DFT results

When Ti8Al4CN3 in P-3m1 (+1% equibiaxial strain in (0001)) is calculated with r2SCAN, the cell volume per atom is 13.5 Å3/atom.
When TiC in P63mc is calculated with MS2 (remark: doubtful), the density of states within about 0.2 eV of the Fermi energy is 0.112 states/eV per atom.
When RuNiAl2 in P4/mmm (-0.8% equibiaxial strain in (001)) is calculated with MACE-MPA-0 (machine-learned potential), the cell volume per atom is 12.8 Å3/atom.
When HgCl in I4/mmm is calculated with r²SCAN+D3(BJ), the D_calc is 7.195 g/cm3, the mean NN distance is 2.458 Å, the cell parameter a is 4.442 Å, the unit-cell edge length c is 11.04 Å and the avg. 1NN shell distance (Cl site) is 2.458 Å. In experiments on it, the density is 7.15 g/cm³ (298 K) and a = 4.478, c = 10.91 Å (calomel, 299 K, X-ray diffraction).
When a free-standing 2D crystal of PdTe2 (ε_biax = -1% in plane) is calculated with PBEsol, the wavenumber of the lowest-lying optical phonon at the Brillouin zone centre (negative if imaginary) is 62.89 cm^-1.
We ran PET-OMAD-S (machine-learned potential) on 39R-SiC in R3m and found that its cell volume per atom is 10.3 Å3/atom. Experiment gives SiC (P3m1) a volume of 10.35 Å³/atom (diffraction).
We ran PET-OMat-S (machine-learned potential) on Nb2CN in R-3m (+1.5% biaxial (10-10) strain at constant perpendicular cell length) and found that its energy difference ΔE with respect to the unstrained lattice is 10.19 meV/atom and its ⟨σ∥⟩ (tension positive) is 9.118 GPa.
When Mo8Se3Te in P3m1 is calculated with r²SCAN+D3(BJ), the cell volume per atom is 17.2 Å3/atom.
We ran PBEsol on L12 MnPd3 in Pm-3m and found that its total magnetic moment per atom is 1.14 μB/atom.
When vacancy-ordered double perovskite Cs2PdCl6 in Fm-3m is calculated with revPBE, the electron band mass is 1.19 m_0.
We ran PBEsol on fluorite-type SnO2 in Fm-3m and found that its cell volume per atom is 10.9 Å3/atom. In experiments on SnO2 (P42/mnm), the volume is 11.92 Å³/atom (diffraction).
We ran PW91 on Tl2LiInCl6 in P4/mmm (remark: doubtful: it includes the strain energy of another functional's geometry) and found that its E_form is -1.21 eV per atom.